First-principles data

Compound & Symmetry & System & Method & Remark & Result & measured \\
\hline
BaIn$_{2}$ & P4/nmm & uniaxial [110] strain of -3% & r²SCAN & - & volume 34 Å³ per atom & - \\
TaMo & Cmmm & cell parameters taken from WMo & GGA-PBE & without LO-TO splitting & highest zone-center phonon 241 cm⁻¹ & - \\
Ta$_{3}$VO$_{10}$ & Pm & - & MACE-MPA-0+D3(BJ) (machine-learned potential) & without LO-TO splitting & highest zone-center phonon 865 cm⁻¹ & - \\
Fe$_{7}$Pt$_{8}$Co & Cmmm & - & GGA-PBE & - & magnetic moment 1.5 μB per atom & - \\
SiGe & R$\bar{3}$m & - & GGA-PBE & - & calculated band gap 0.4 eV & Si0.5Ge0.5 (alloy, amorphous): optical gap 1.43 eV (film, hydrogenated a-Si,Ge:H, about 50 at.% Ge, magnetron sputtered, Tauc plot) \\
Bi2TiAlO6 & Amm2 & +2% uniaxial strain along [010], other dimensions held & GGA-PBEsol & - & mean distance to the nearest neighbour 1.956 Å; shortest distance from O to its first shell of neighbours 1.870 Å; longest distance from O to its first shell of neighbours 2.245 Å & - \\
HgGaSeTe & P$\bar{6}$m2 & cell parameters taken from InGaSeTe & PBE+D3(BJ) & - & mean distance to the nearest neighbour 2.660 Å; mean distance from the Hg site to its 4 nearest neighbours 2.843 Å & - \\
AlBP$_{2}$ & Amm2 & - & PBE+D3(BJ) & - & volume 18 Å³ per atom & - \\
AlBNAs & P3m1 & - & r²SCAN & - & bulk modulus 159 GPa & - \\
WSSe & P$\bar{6}$m2 & ε$_{biax}$ = -3% in the (0001) plane & SevenNet-0+D3(BJ) (machine-learned potential) & - & volume 18 Å³ per atom & - \\
CaPbC$_{2}$O$_{6}$ & R$\bar{3}$ & - & PBE0@PBE & - & calculated smallest direct gap 6.683 eV & - \\
2H-tungsten(IV) selenide & - & ε$_{biax}$ = +3.6% in the (0001) plane & PET-OMat-S+D3(BJ) (machine-learned potential) & - & volume 21 Å³ per atom & unstrained WSe2 (P63/mmc): volume 20.26 Å³/atom (diffraction) \\
spinel MnCr2S4 & Fd-3m & - & GGA-PBEsol & not the ground state & lowest optical phonon at the zone centre (negative if imaginary) 125.5 cm⁻¹ & - \\
PbTaO$_{3}$Se & Amm2 & cell parameters taken from PbRuO$_{3}$Se & GGA-PBEsol & - & mean distance to the nearest neighbour 2.106 Å; mean distance from the Ta site to its 4 nearest neighbours 1.936 Å & - \\
NaNiGeO$_{4}$ & P2$_{1}$2$_{1}$2$_{1}$ & - & PBE+U & - & formation energy -1.6 eV per atom & - \\
CrCoF$_{2}$Cl$_{2}$ & Cmmm & - & GGA-PBEsol & - & formation energy -1.4 eV per atom & - \\